Simulation summary

Crystal  Symmetry  Functional  Volume [Å³/atom]  experimental value
A15 niobium-germanium  Pm-3n  r²SCAN  17.0  volume = 17.25 Å³/atom (diffraction)